Within r2SCAN+rVV10, the (110) surface plane of magnesium cadmium sulfide MgCdS2 [#26] (14.1 Å thick) is found to have a calculated E_g^dir of 2.674 eV. Within HISS, a 2D sheet of SnZnSSe [#156] (thickness 1 layer) is found to have a calculated E_g^dir of 3.084 eV and an orientationally averaged effective hole mass (harmonic average) of 1.949 m₀. the magnesium niobium oxide Mg2Nb2O7 [#12] was studied in mTASK, where its calculated E_g^dir equals 5.009 eV. Cd2HgS2Te(100) [#44] (12.9 Å thick) was studied in HISS, where its calculated E_g^dir equals 2.227 eV. The (010) surface of RbNa2AuO2 [Pnnm] (10.1 Å film) was studied in DFT-HSE06, where its calculated E_g^dir equals 2.490 eV. Within HSE06+D3(BJ), the zirconium titanium tin selenide ZrTi2Sn2Se10 [#12] is found to have a calculated E_g^dir of 0.862 eV. Within PBEsol+D3(BJ), the (110) surface plane of Sr-Mg-Bi compound SrMg2Bi2 [#12] (9.0 Å thick) is found to have a calculated E_g^dir of 0.739 eV. Within DFT-HSE06, Zn3S2Te(10-10) [#186] (10.3 Å thick) is found to have a calculated E_g^dir of 1.277 eV. Within HISS+SOC, the lead zinc telluride PbZnTe2 [#156] is found to have a calculated E_g^dir of 0.570 eV and an orientationally averaged effective hole mass (harmonic average) of 0.177 m₀. Within DFT-r2SCAN, the (110) surface plane of cesium potassium rhodium chloride Cs2KRhCl6 [#225] (7.4 Å thick) is found to have a calculated E_g^dir of 2.047 eV. As measured, Cs3Bi2Cl9 (Pnma) has a smallest direct gap of 4.42 eV (295 K, continuum onset). Within N12-SX, cesium nonachlorodibismuthate [#150] is found to have a calculated E_g^dir of 4.000 eV. Within DFT-HSE06, GeS2 [Fdd2] (remark: doubtful: it relaxed to a cell whose proportions differ from the given one's by over 8%) is found to have a calculated E_g^dir of 3.601 eV. Within DFT-HSE06, double perovskite CaHe2ZrF6(110) (9.0 Å thick) is found to have a calculated E_g^dir of 7.220 eV. Within DFT-HSE06, HfZr2SiC4(11-20) [#156] (3.4 Å thick) is found to have a calculated E_g^dir of 1.692 eV. Within DFT-r2SCAN, the (110) surface of CeSiO4 [I41/amd] (9.9 Å film) is found to have a calculated E_g^dir of 1.770 eV. The (11-20) surface plane of rubidium potassium beryllium arsenide Rb2K2BeAs2 [#166] (11.4 Å thick) was studied in DFT-HSE06, where its calculated E_g^dir equals 0.992 eV. Within DFT-HSE06, the (001) surface of Pb2SnS3 [Pmmn] (11.8 Å film) is found to have a calculated E_g^dir of 1.472 eV. Within DFT-HSE06, GaSiO3 [#162] is found to have a calculated E_g^dir of 5.416 eV. The (101) surface of BaIn2Te4 [P4/nbm] (5.4 Å film) was studied in DFT-HSE06, where its calculated E_g^dir equals 2.416 eV. The (001) surface plane of Sr-Mg-Sn compound SrMgSn [#62] (17.5 Å thick) was studied in HSEsol, where its calculated E_g^dir equals 0.310 eV. Within sX-LDA, In2Al3P4Sb(11-20) [#160] (4.1 Å thick) is found to have a calculated E_g^dir of 2.271 eV. K2HSBr [#11] was studied in DFT-HSE06, where its calculated E_g^dir equals 4.549 eV. Within DFT-HSE06, the (10-11) surface of 4H-Ge [P63/mmc] (10.9 Å film, hydrogen-capped) is found to have a calculated E_g^dir of 1.556 eV. Within rev-vdW-DF2, a 2D sheet of PtSSe [#164] (4 ML) is found to have a calculated E_g^dir of 0.736 eV.